DFT results

At the DFT-HSE06 level, Cd3Zn4Se7 (R3m) (remark: without LO-TO splitting) shows a maximum zone-center phonon frequency (no LO-TO splitting) of 240 cm^-1.

According to DFT-HSE06, tetragonal RbClF (I4/mmm) has a ΔE_f of -1.9 eV/atom.

According to rVV10, 2H-VTe2 has a lowest optical phonon frequency at Γ (imaginary shown as negative) of 22.75 cm^-1.

At the PET-OMAD-S (machine-learned potential) level, KRhS2 (P-3m1) shows a bulk modulus K of 70 GPa.

According to DFT-PBEsol, Na2YSbTe4 (P2/m) has a ΔE_f of -0.9 eV/atom.

At the BEEF-vdW level, monoclinic Cd2ZnO3 (Cc) (at a pressure of 2.5 GPa) shows a volume of 15 Å^3/atom.

According to HSEsol+SOC, tetragonal YZrIr2Al (I-4m2) (uniaxial strain ∥ [001]: -2.4%) has a volume of 19 Å^3/atom.

At the HISS level, tetragonal Cu2InAlS4 (I-42m) (uniaxial strain ∥ [001]: -3%) (remark: without LO-TO splitting) shows a maximum zone-center phonon frequency (no LO-TO splitting) of 463 cm^-1.

According to SevenNet-l3i5 (machine-learned potential), rhombohedral CsNdS2 (R-3m) has a ΔE_f of -1.8 eV/atom.

At the DFT-PBEsol level, orthorhombic VW2NbSi4 (Pmm2) (remark: doubtful: it relaxed to a cell whose proportions differ from the given one's by over 8%; without LO-TO splitting) shows a maximum zone-center phonon frequency (no LO-TO splitting) of 437 cm^-1.

According to DFT-r2SCAN, rhombohedral ZrW2N3 (R32) has a ΔE_f of -0.8 eV/atom.

At the PET-OMAD-S (machine-learned potential) level, tetragonal TiCu3 (P4/mmm) shows a bulk modulus K of 138 GPa.

Measurements on Bi2Se3 (R-3m) find a formation enthalpy of -145.5 kJ/mol (298.15 K). According to HSE06+D3(BJ), trigonal Bi2Se3 (P-3m1) has a ΔE_f of -0.4 eV/atom.

According to DFT-HSE06, tetragonal Sc8Zr2ZnHg (I4/mmm) (uniaxial strain ∥ [110]: +1%) has a volume of 24 Å^3/atom.

According to DFT-HSE06, tetragonal CdIn2SiN4 (I-42m) has a lowest optical phonon frequency at Γ (imaginary shown as negative) of 126.0 cm^-1.

At the DFT-HSE06 level, orthorhombic AlRuGa (Cmcm) shows a lowest optical phonon frequency at Γ (imaginary shown as negative) of 140.5 cm^-1.

According to SevenNet-0 (machine-learned potential), monoclinic Sr2ZrPbO6 (P21/c) has a ΔE_f of -2.5 eV/atom.

According to DFT-r2SCAN, tetragonal Mg2LaPt2 (I4/mmm) has an ab-plane electron-phonon resistivity at room temperature of 15.61 μΩ-cm, a ρ_c (phonon-limited, 300 K) of 10.85 μΩ-cm, a dimensionless electron–phonon coupling λ_el-ph of 0.305 and an electronic MFP λ_e (T = 300 K) of 11.25 nm.

At the HISS level, rhombohedral ZnAl4As4S (R3m) (+2.4% isotropic strain within the (0001) plane) shows a calculated energy band gap of 2.5 eV.

According to optB88-vdW, triclinic Pd4AuIn (P-1) has an electronic density of states near the Fermi level (within about 0.4 eV) of 0.601 states/eV per atom.

At the rVV10 level, monoclinic HfPt2S3Se3 (Cm) shows a calculated energy band gap of 0.6 eV.

As measured, unstrained HfSiO4 (amorphous) has a band gap of 6.0 eV. At the DFT-PBEsol level, zircon-type HfSiO4 (ε = +1.5% along [001], all other strain components zero) shows a calculated energy band gap of 5.3 eV.

At the DFT (LDA) level, trigonal Ba2SH2 (P-3m1) shows a C13 of 28.41 GPa, a C33 of 65.97 GPa, a C44 of 22.37 GPa, a polycrystalline Poisson's ratio ν (Hill average) of 0.281, a longitudinal acoustic velocity (polycrystalline average) of 4.000 km s⁻¹ and a transverse sound velocity v_t of the polycrystalline aggregate of 2.208 km s⁻¹.

According to r2SCAN+D3(BJ), Ti3AlN2 (P63/mmc) has an electronic density of states near the Fermi level (within about 0.4 eV) of 0.433 states/eV per atom.

At the HSE06+D3 level, trigonal AsSeCl (P3m1) (at a pressure of 2 GPa) shows a calculated E_g^dir of 1.651 eV.

According to DFT-r2SCAN, tetragonal Ta3Pd2 (I4/mmm) has a volume of 17 Å^3/atom.

At the r2SCAN+rVV10 level, PbSnSSe (R-3m) (-3% biaxial strain in the (0001) plane, other dimensions held) shows a strain energy per atom of 19.98 meV/atom and a half-trace of the in-plane stress tensor (compression negative) of -4.289 GPa.

According to DFT-HSE06, cubic Dy4Pt4BiSb3 (P-43m) has a DOS spin polarization near E_F of -90.70 % and a maximum local spin moment of 5.159 μ_B.

Experiment gives V2O3 (R-3c) a volume of 9.88 Å³/atom (diffraction). According to HSE12s, karelianite (V2O3) has a volume of 10 Å^3/atom.

According to SOGGA, tetragonal In2CO (I-42d) has a ΔE_f of -0.1 eV/atom.

At the DFT-PBEsol level, rhombohedral Li2CdGeBr6 (R3) shows a bulk modulus K of 29 GPa.

At the PET-MAD-S 1.6 (machine-learned potential) level, Ba2AgCu2 (R-3m) shows a lowest optical phonon frequency at Γ (imaginary shown as negative) of 31.61 cm^-1.